According to HISS, Y2TaNbSn2 (space group P-4m2) (+1.5% shear strain between [110] and [001]) has a DOS near EF (about ±0.2 eV) of 0.802 states/eV per atom, an E_strained − E_unstrained of 0.936 meV per atom and a σ_shear of 0.849 GPa.
According to r²SCAN+D3(BJ), Sn3Ti2S6Se4 (space group P3m1) has a formation enthalpy of -0.87 eV atom⁻¹.
At the r²SCAN level, Ta5W3 (space group R32) (+2% uniaxial strain along [0001], other dimensions held) shows a DOS near EF (about ±0.2 eV) of 1.030 states/eV per atom.
As measured, InS (Pnnm) has a volume of 23.29 Å³/atom (diffraction). According to r²SCAN, InS (space group Pm-3m) has a cell volume per atom of 20.5 Å3/atom.